According to MACE-MPA-0+D3(BJ) (machine-learned potential), YErV2O8 (I-4) (remark: without LO-TO splitting) has a highest phonon wavenumber at q = 0 (without LO–TO splitting) of 809 cm⁻¹. At the DFT-PBE level, NbHfO4 (Cmmm) (on the lattice of NbTiO4) (remark: without LO-TO splitting) shows a highest phonon wavenumber at q = 0 (without LO–TO splitting) of 845 cm⁻¹. At the revPBE level, Al<sub>2</sub>Cu (P-3m1, #164) (ε_[1-100] = +1%, uniaxial) (remark: without LO-TO splitting) shows a highest phonon wavenumber at q = 0 (without LO–TO splitting) of 341 cm⁻¹. According to DFT-PBE, MgZnAl<sub>4</sub>O<sub>8</sub> (F-43m, #216) (remark: without LO-TO splitting) has a highest phonon wavenumber at q = 0 (without LO–TO splitting) of 737 cm⁻¹. At the PET-OMAD-S (machine-learned potential) level, antiperovskite Ca<sub>3</sub>PbO (pressure: 2 GPa) (remark: without LO-TO splitting) shows a highest phonon wavenumber at q = 0 (without LO–TO splitting) of 296 cm⁻¹. According to MACE-MPA-0 (machine-learned potential), WC-type CrC (P-6m2, #187) ((0001)-plane biaxial strain: -3%) (remark: without LO-TO splitting) has a highest phonon wavenumber at q = 0 (without LO–TO splitting) of 454 cm⁻¹. According to DFT-PBE, CsCl-type RuSi (remark: without LO-TO splitting) has a highest phonon wavenumber at q = 0 (without LO–TO splitting) of 222 cm⁻¹. According to DFT-PBE, AuCuSn<sub>2</sub> (P-3m1, #164) (remark: without LO-TO splitting) has a highest phonon wavenumber at q = 0 (without LO–TO splitting) of 191 cm⁻¹. According to PET-OMat-S (machine-learned potential), BaEuAl8 (Cmmm) (remark: without LO-TO splitting) has a highest phonon wavenumber at q = 0 (without LO–TO splitting) of 361 cm⁻¹. At the EAM (force field) level, Cu<sub>3</sub>Pt (Pm-3m, #221) (remark: without LO-TO splitting) shows a highest phonon wavenumber at q = 0 (without LO–TO splitting) of 272 cm⁻¹. At the PET-OMat-S (machine-learned potential) level, TiTaMo<sub>4</sub> (Amm2, #38) (remark: without LO-TO splitting) shows a highest phonon wavenumber at q = 0 (without LO–TO splitting) of 267 cm⁻¹. According to DFT-r2SCAN, zircon-type LuVO<sub>4</sub> (I4<sub>1</sub>/amd, #141) (uniaxially strained by +4.5% along [001], zero transverse strain) (remark: without LO-TO splitting) has a highest phonon wavenumber at q = 0 (without LO–TO splitting) of 889 cm⁻¹. When unstrained LuVO4 (I41/amd) is measured, the highest zone-centre phonon is 900 cm⁻¹ (single crystal, polarized micro-Raman spectroscopy). According to DFT-PBEsol, Cd<sub>3</sub>F<sub>2</sub>Br<sub>4</sub> (I4/mmm, #139) ((001)-plane biaxial strain: +1.6%) (remark: without LO-TO splitting) has a highest phonon wavenumber at q = 0 (without LO–TO splitting) of 484 cm⁻¹. According to PET-OMat-S (machine-learned potential), CaMg<sub>4</sub>Sc (P-6m2, #187) (remark: without LO-TO splitting) has a highest phonon wavenumber at q = 0 (without LO–TO splitting) of 330 cm⁻¹. At the PBE+D3(BJ) level, InTe (P6<sub>3</sub>/mmc, #194) (under biaxial strain of -3.6% in the (0001) plane, other dimensions fixed) (remark: without LO-TO splitting) shows a highest phonon wavenumber at q = 0 (without LO–TO splitting) of 216 cm⁻¹. According to MACE-MPA-0 (machine-learned potential), SiSb<sub>2</sub>O<sub>7</sub> (P6<sub>3</sub>/m, #176) (remark: without LO-TO splitting) has a highest phonon wavenumber at q = 0 (without LO–TO splitting) of 910 cm⁻¹.